Computed values

Crystal; Space group; Case; Method; Remark; Result; experiment
W2IrPt; No. 65; -; r²SCAN+SOC; -; "mean density of states in a window of roughly ±0.2 eV centred on E_F 0.544 states/eV per atom; ⟨v_F⟩ 4.775 10⁵ m/s; relative total energy (Pmm2 phase taken as zero) 50.93 meV atom⁻¹"; -
Ag4AuSn; No. 5; -; DFT-r2SCAN; -; mean density of states in a window of roughly ±0.2 eV centred on E_F 0.242 states/eV per atom; -
InB3P2Sb2; No. 115; -; r²SCAN+SOC; -; mean density of states in a window of roughly ±0.2 eV centred on E_F 0.023 states/eV per atom; -
TaRu2Sb; P4/mmm; on the lattice of HfRu2Sb; MN15-L; -; "mean density of states in a window of roughly ±0.2 eV centred on E_F 1.072 states/eV per atom; ⟨v_F⟩ 3.237 10⁵ m/s"; -
TiNiCo5; No. 123; using the TiNiPt5 cell parameters; DFT-PBEsol; doubtful; "mean density of states in a window of roughly ±0.2 eV centred on E_F 1.621 states/eV per atom; spin polarisation near the Fermi level -82.81 %; largest atomic spin magnetic moment 1.692 μB"; -
HfNbP2; No. 160; -; optB88-vdW; -; "mean density of states in a window of roughly ±0.2 eV centred on E_F 0.586 states/eV per atom; ⟨v_F⟩ 3.993 10⁵ m/s; direction-averaged ω_p 4.005 eV; free-carrier plasma energy in the ab plane 3.810 eV; free-carrier plasma energy in the c direction 4.367 eV; direction-averaged ρλ 13.08 10⁻¹⁶ Ω m²"; -
HfCu2; No. 139; -; DFT-r2SCAN; -; "mean density of states in a window of roughly ±0.2 eV centred on E_F 0.467 states/eV per atom; ⟨v_F⟩ 2.782 10⁵ m/s; direction-averaged ω_p 3.043 eV; free-carrier plasma energy in the ab plane 3.297 eV; free-carrier plasma energy in the c direction 2.459 eV; direction-averaged ρλ 21.07 10⁻¹⁶ Ω m²"; -
TiSeTe; No. 164; -; OFR2; -; mean density of states in a window of roughly ±0.2 eV centred on E_F 0.388 states/eV per atom; -
Y2Rh3Cu; R-3m; -; DFT-PBEsol; -; "mean density of states in a window of roughly ±0.2 eV centred on E_F 0.747 states/eV per atom; Hill shear modulus 54.07 GPa; Hill-averaged Young's modulus 145.3 GPa; C11 243.7 GPa; C12 115.2 GPa; C13 106.8 GPa"; -
MgCd3; Pm-3m; on the lattice of MgIn3; WC; -; "mean density of states in a window of roughly ±0.2 eV centred on E_F 0.414 states/eV per atom; ⟨v_F⟩ 12.23 10⁵ m/s"; -
HfRhPt; Imm2; -; MS-PBEl; -; "mean density of states in a window of roughly ±0.2 eV centred on E_F 0.869 states/eV per atom; ⟨v_F⟩ 3.067 10⁵ m/s"; -
Y2AuZn; No. 123; -; optB86b-vdW; -; "mean density of states in a window of roughly ±0.2 eV centred on E_F 0.719 states/eV per atom; ⟨v_F⟩ 3.490 10⁵ m/s"; -
PdCu3; No. 139; -; DFT (LDA); -; "mean density of states in a window of roughly ±0.2 eV centred on E_F 0.321 states/eV per atom; ⟨v_F⟩ 8.018 10⁵ m/s"; -
L12 Ni3Co; -; -; DFT (LDA); -; "mean density of states in a window of roughly ±0.2 eV centred on E_F 1.482 states/eV per atom; ⟨v_F⟩ 2.222 10⁵ m/s; spin polarisation near the Fermi level -78.19 %; largest atomic spin magnetic moment 1.577 μB"; Ni3Co (alloy, Fm-3m): ordered moment 1.9 μB (for Co, neutron diffuse scattering)
ScNb3Zr2; No. 189; -; MS-B86bl; -; mean density of states in a window of roughly ±0.2 eV centred on E_F 1.224 states/eV per atom; -
RbPtF6; No. 166; -; DFT-PBEsol; doubtful: the cell's symmetry or starting geometry may have kept it from a lower structure; mean density of states in a window of roughly ±0.2 eV centred on E_F 1.522 states/eV per atom; -
MoNi2P2; No. 164; -; DFT-PBEsol; doubtful: the average over energy may be far from the value at the Fermi level itself, and can even change the other way; mean density of states in a window of roughly ±0.2 eV centred on E_F 0.344 states/eV per atom; -
NbZrS3Te; No. 156; -; r²SCAN+D3(BJ); -; "mean density of states in a window of roughly ±0.2 eV centred on E_F 0.524 states/eV per atom; Hill shear modulus 27.06 GPa; Hill-averaged Young's modulus 65.93 GPa; C11 134.9 GPa; C12 28.60 GPa; C13 8.90 GPa"; -
VCo3Zn2; No. 123; -; MS2; -; mean density of states in a window of roughly ±0.2 eV centred on E_F 0.559 states/eV per atom; -
Ge2SiC; P-4m2; +2.25% uniaxial strain along [110]; GFN1-xTB (tight binding); -; "mean density of states in a window of roughly ±0.2 eV centred on E_F 0.090 states/eV per atom; E_strained − E_unstrained 2.675 meV atom⁻¹; uniaxial stress (+ tensile, − compressive) 2.185 GPa"; -
La3Zn2Ga; No. 123; (100)-plane biaxial strain: +1.5%, cell clamped out of plane; rMS-RPBEl; -; mean density of states in a window of roughly ±0.2 eV centred on E_F 1.098 states/eV per atom; -
Sr5Mg; No. 187; -; DFT-HSE06; -; mean density of states in a window of roughly ±0.2 eV centred on E_F 1.115 states/eV per atom; -
Sc2RuIn; No. 123; at p = 3 GPa; DFT-r2SCAN; -; "mean density of states in a window of roughly ±0.2 eV centred on E_F 0.312 states/eV per atom; ⟨v_F⟩ 6.075 10⁵ m/s"; -
CdI2-type TiTe2; -; [1-100] axis strained uniaxially by +0.5%; rVV10; -; "mean density of states in a window of roughly ±0.2 eV centred on E_F 0.523 states/eV per atom; ⟨v_F⟩ 3.664 10⁵ m/s; E_strained − E_unstrained 0.112 meV atom⁻¹; uniaxial stress (+ tensile, − compressive) 0.309 GPa"; -